{"formula": "rhombohedral BFO", "sg": "R3c, #161", "experimental value": "BiFeO3 (perovskite): saturation moment per atom 0.01 μB (in a saturating field, 5 K, weak ferromagnetism of canted antiferromagnet, epitaxial film, SQUID magnetometry)", "xc": "HSE06 hybrid DFT", "remark": "in its own antiferromagnetic order", "net magnetic moment [μB/atom]": 0.00}
{"formula": "SmCrO3", "sg": "Pnma", "xc": "MS2", "remark": "in its own antiferromagnetic order; 4f moments left out", "net magnetic moment [μB/atom]": 0.00}
{"formula": "Sr2Co2O5", "sg": "Ima2, #46", "xc": "PBE0", "remark": "in its own antiferromagnetic order", "net magnetic moment [μB/atom]": 0.00}
{"formula": "Cr2(SO4)3", "sg": "R-3", "xc": "HSE06 hybrid DFT", "remark": "in its own antiferromagnetic order", "net magnetic moment [μB/atom]": 0.00}
{"formula": "Fe7C3", "sg": "Pnma, #62", "xc": "GGA-PBEsol", "net magnetic moment [μB/atom]": 1.10}
{"formula": "Cr2SiO4", "sg": "Fddd", "xc": "vdW-DF2", "remark": "in its own antiferromagnetic order", "net magnetic moment [μB/atom]": 0.00}
{"formula": "brunogeierite (iron(II) orthogermanate)", "xc": "r²SCAN+U", "remark": "in its own antiferromagnetic order", "net magnetic moment [μB/atom]": 0.00}
{"formula": "pyrite-type MnTe2", "sg": "Pa-3", "xc": "vdW-DF3-opt2", "remark": "in its own antiferromagnetic order", "net magnetic moment [μB/atom]": 0.00}
{"formula": "CuV2S4", "sg": "Fd-3m, #227", "xc": "PBE0", "net magnetic moment [μB/atom]": 0.44}
{"formula": "PrNi5", "sg": "P6/mmm, #191", "xc": "BLYP", "remark": "4f moments left out", "net magnetic moment [μB/atom]": 0.25}
{"formula": "CdI2-type titanium(IV) telluride", "xc": "HSE06 hybrid DFT", "net magnetic moment [μB/atom]": 0.00}
{"formula": "ilmenite NiTiO3", "sg": "R-3", "experimental value": "saturation moment per atom 0.446 μB (in a saturating field, 1.5 K, pulsed-field magnetisation)", "xc": "revPBE+D3", "remark": "D3 may have made this false; in its own antiferromagnetic order", "net magnetic moment [μB/atom]": 0.00}